Calculated properties

Task: estimate the WC result for a sheet of Sb2SeTe2 (+1.6% biaxial strain in its plane) (remark: doubtful).
Answer: E_vac − E_CBM 4.4 eV

Task: estimate the SevenNet-l3i5 (machine-learned potential) result for YAuOS [P3m1].
Answer: lowest zone-center optical phonon frequency (negative if imaginary) -113.6 cm-1

Q: What does MACE-MPA-0 (machine-learned potential) give for MgCu3O4 [P-43m]?
A: The cell volume per atom is 12 Å³/atom.

Task: estimate the mBJ result for InGaAlSb3 [Imm2] (+1% uniaxial strain along [001], other dimensions held).
Answer: calculated min. direct gap 0.872 eV

Task: estimate the DFT-r2SCAN result for Si8C5Ge3 [Cm].
Answer: calculated bandgap 0.0 eV

Q: What does PBE+D3(BJ) give for LiScS2 (lithium scandium sulfide) [P3m1] (ε_biax = -1% in the (0001) plane)?
A: The cell volume per atom is 20 Å³/atom.

Q: What does DFT-PBEsol give for Pb2CaMoO6 (lead calcium molybdenum oxide) [Fm-3m]?
A: The electron band mass is 0.69 mₑ.

Q: What does DFT-PBEsol give for TaVO5 (tantalum vanadium oxide) [P21/m] (remark: doubtful)?
A: The electron band mass is 2.99 mₑ.

As measured, AgInTe2 (I-42d) has a volume of 33.02 Å³/atom (diffraction).
Task: estimate the DFT (LDA) result for silver indium telluride [R3m].
Answer: cell volume per atom 26 Å³/atom

Task: estimate the EAM (force field) result for FeCoNiPt intermetallic [P4/mmm].
Answer: lowest zone-center optical phonon frequency (negative if imaginary) 94.73 cm-1

Task: estimate the RPBE result for Hf6ZrN7 (hafnium zirconium nitride) [C2/m] (ε_biax = +2.4% in the (001) plane).
Answer: mean density of states in a window of roughly ±0.4 eV centred on E_F 0.326 states/eV per atom

In experiments on Sb2Te3 (R-3m), the volume is 31.24 Å³/atom (diffraction).
Q: What does SevenNet-l3i5+D3(BJ) (machine-learned potential) give for antimony tritelluride [Pnma]?
A: The cell volume per atom is 32 Å³/atom.

Task: estimate the DFT (LDA) result for SbBN2 [R3m].
Answer: cell volume per atom 11 Å³/atom

Q: What does r²SCANh give for ZnCr2O4 [Fd-3m] (+1.2% biaxial strain in the (001) plane) (remark: not the ground state; doubtful: it includes the strain energy of another functional's geometry)?
A: The strain energy is 1.753 meV per atom.

Q: What does DFT-PBE give for Ta3SbN4O4 [Cm] (remark: doubtful: it includes the strain energy of another functional's geometry)?
A: The enthalpy of formation is -1.5 eV atom⁻¹.

Q: What does DFT-PBE give for Hf3NbO8 (hafnium niobium oxide) [P-4m2]?
A: The cell volume per atom is 11 Å³/atom.

Q: What does PBE+D3(BJ) give for W3ReS4Se4 [P-6m2]?
A: The mean density of states in a window of roughly ±0.4 eV centred on E_F is 0.233 states/eV per atom, the spin polarization ratio near the Fermi energy is 19.20 % and the largest single-site spin moment (m_max) is 0.408 Bohr magnetons.

Q: What does SevenNet-0 (machine-learned potential) give for CoNiSi4 [R-3m] (+0.5% uniaxial strain along [1-100])?
A: The strain energy is 0.054 meV per atom and the applied uniaxial stress (σ > 0 for tension) is 0.245 GPa.

Task: estimate the DFT-PBE result for SiC3 [P-4m2].
Answer: enthalpy of formation 0.4 eV atom⁻¹

Q: What does DFT-r2SCAN give for Ga3SbS4 [I4/mmm] ((001) in-plane biaxial strain of -4.5%, no out-of-plane cell relaxation)?
A: The calculated bandgap is 0.0 eV.

Q: What does SevenNet-0 (machine-learned potential) give for LaKO2 (lanthanum potassium oxide) [P63/mmc]?
A: The G_H is 26.80 GPa, the polycrystalline Young's modulus (Hill) is 72.91 GPa, the C11 is 139.6 GPa, the C12 is 65.82 GPa, the C13 is 46.95 GPa and the C33 is 186.1 GPa.

Task: estimate the PBE+D3(BJ) result for ordered WS1.25Se0.75 [Cm] (ε_biax = +3% in the (100) plane).
Answer: cell volume per atom 19 Å³/atom

Q: What does SevenNet-0 (machine-learned potential) give for Ti3Nb2Cr3N8 (titanium niobium chromium nitride) [Pm]?
A: The G_H is 60.84 GPa and the polycrystalline Young's modulus (Hill) is 164.8 GPa.

Q: What does PBE+D3(BJ) give for ordered In0.375Ga0.5Al0.125S [P3m1]?
A: The density ρ is 4.075 g/cm3, the mean NN distance is 2.413 Å, the lattice constant a is 3.684 Å, the unit cell dimension c is 31.43 Å and the mean distance d_avg of the 3 nearest atoms from the S site is 2.413 Å.

Task: estimate the DFT-PBEsol result for TaInO2 (tantalum indium oxide) [P-6m2].
Answer: cell volume per atom 14 Å³/atom

Task: estimate the DFT-PBEsol result for LaCeB6C6 [R3m].
Answer: cell volume per atom 10 Å³/atom

As measured, unstrained Ga0.5In0.5Sb (alloy, F-43m) has a band gap of 0.34 eV.
Task: estimate the SCAN result for CuAu-ordered InGaSb2 [P-4m2] (+2% uniaxial strain along [110]).
Answer: calculated bandgap 0.0 eV

Q: What does revPBE give for Li2Ti3NbO8 [R-3m] (remark: doubtful: it includes the strain energy of another functional's geometry)?
A: The enthalpy of formation is -2.7 eV atom⁻¹.

Experimentally, AlSb (F-43m) has a volume of 28.86 Å³/atom (diffraction).
Q: What does rev-vdW-DF2 give for aluminum antimonide?
A: The cell volume per atom is 30 Å³/atom.

Q: What does PET-OMat-S (machine-learned potential) give for InCu2BiSb2 (indium copper bismuth antimonide) [R3m] (remark: without LO-TO splitting)?
A: The highest optical phonon frequency at Γ is 154 cm-1.

Task: estimate the DFT-PBEsol result for HfTiSiGeO8 [Imm2] (on the lattice of HfSnSiGeO8).
Answer: mean NN distance 1.885 Å and mean distance d_avg of the 6 nearest atoms from the Ti site 1.987 Å

Q: What does MACE-MPA-0 (machine-learned potential) give for ordered Cd0.5Hg0.5Se0.5Te0.5 [I-4m2] (remark: without LO-TO splitting)?
A: The highest optical phonon frequency at Γ is 148 cm-1.